First-principles data

Within r²SCAN, NbAlN2 [P3m1, #156] is found to have a crystallographic density D_x of 5.130 g/cm3, a mean NN distance of 1.943 Å, a unit-cell parameter a of 3.145 Å, a unit cell dimension c of 5.588 Å and an average nearest-neighbor distance at the 4-coordinate Nb site of 2.084 Å.
Experimentally, CaBe2P2 (P-3m1) has a = 3.76, c = 6.641 Å (Guinier X-ray powder diffraction). CaBe2P2 [P-3m1, #164] was studied in r²SCAN, where its crystallographic density D_x equals 2.482 g/cm3, its mean NN distance equals 2.360 Å, its unit-cell parameter a equals 3.745 Å, its unit cell dimension c equals 6.613 Å and its average nearest-neighbor distance at the 6-coordinate Ca site equals 2.866 Å.
Experiment gives RbBr (Fm-3m) a density of 3.36 g/cm³ and a = 6.868 Å (NaCl structure, x-ray diffraction). Within GGA-PBEsol, rock-salt RbBr is found to have a crystallographic density D_x of 3.430 g/cm3, a mean NN distance of 3.421 Å, a unit-cell parameter a of 6.842 Å and an average nearest-neighbor distance at the 6-coordinate Rb site of 3.421 Å.
B2AlP2Sb [P3m1, #156] was studied in GGA-PBEsol, where its crystallographic density D_x equals 3.864 g/cm3, its mean NN distance equals 2.120 Å, its unit-cell parameter a equals 3.587 Å, its unit cell dimension c equals 8.959 Å and its average nearest-neighbor distance at the 4-coordinate B site equals 2.170 Å.